Simulation summary

Task: estimate the HSE06 result for AlGeTaO6 (P42nm).
Answer: average volume per atom 9.9 A^3/atom

In the lab, C8H6N2O2S4 (P-1) at ambient pressure shows a volume of 12.81 Å³/atom (298 K, diffraction).
Task: estimate the rVV10 result for C8H6N2O2S4 (P-1) (at 1.5 GPa).
Answer: average volume per atom 11.3 A^3/atom

Task: estimate the SOGGA result for Ga4Al3As7 (R3) (at 4 GPa).
Answer: average volume per atom 21.5 A^3/atom

Task: estimate the HSE06 result for AgPd₂Cr (P4/mmm) (16 GPa).
Answer: total magnetic moment per atom 0.94 Bohr magnetons per atom

Task: estimate the HSE06 result for NbRh2 (Fd-3m).
Answer: bulk elastic modulus 266 GPa

Task: estimate the PBEsol result for Al₄CdSb₄Se (R3m).
Answer: effective mass of electrons 0.10 m0

Task: estimate the r2SCAN result for InAuNi₂ (P4/mmm) ((100) biaxial strain, ε = -0.75%).
Answer: mean density of states in a window of roughly ±0.2 eV centred on E_F 0.303 states/eV per atom, average Fermi velocity 4.172 10⁵ m/s, strain energy E_s 1.273 meV per atom and average in-plane stress (σ_xx + σ_yy)/2 (tensile > 0) -1.761 GPa

Q: What does PBEsol give for MnSr₃N₃ (P6₃/m) ((0001) biaxial strain, ε = +0.5%)?
A: The total magnetic moment per atom is 0.16 Bohr magnetons per atom.

Q: What does HISS give for Magnéli phase Ti₉O₁₇ ((010) biaxial strain, ε = -2%)?
A: The calculated bandgap energy is 0.00 eV.

Task: estimate the r2SCAN result for La2Ir3PdSi4 (P-4m2).
Answer: average volume per atom 17.8 A^3/atom

Task: estimate the HSE06 result for NbPt2Al (Fm-3m) (on the lattice of NbRu2Al).
Answer: calculated bandgap energy 0.00 eV

Experiment gives O2 (solid) at ambient pressure a refractive index of 1.25 (4 K).
Task: estimate the LC-ωPBE result for O (oxygen) (R3̄m) (1.5 GPa).
Answer: strong-absorption onset (α = 10 μm⁻¹) 14.49 eV, optical reflectivity at a wavelength of 589 nm 1.653 %, index of refraction at 589 nm 1.295, imaginary part of the refractive index at 589 nm 0.000, index of refraction at 193 nm 1.321 and imaginary part of the refractive index at 193 nm 0.000